Computed values

r2SCAN+rVV10 predicts that orthorhombic CdAlSbS (Pca21) has a calculated band gap of 1.58 eV. r2SCAN gives Ga2Se3 (R-3c) an average volume per atom of 21.6 A^3/atom. As measured, Ga2Se3 (Cc) has a volume of 24.56 Å³/atom (diffraction). r2SCAN gives tetragonal Ti4ZnGa5 (P4/m) an average volume per atom of 15.4 A^3/atom. r2SCAN gives Th4Ni2C5 (Pmmm) a density ρ of 10.52 g/cc, a signed distance to the hull of all other phases (positive above) of 56 meV/atom, a cohesive energy (E_coh) of 6.85 eV per atom and a Fermi-level density of states of 0.77 per eV per atom.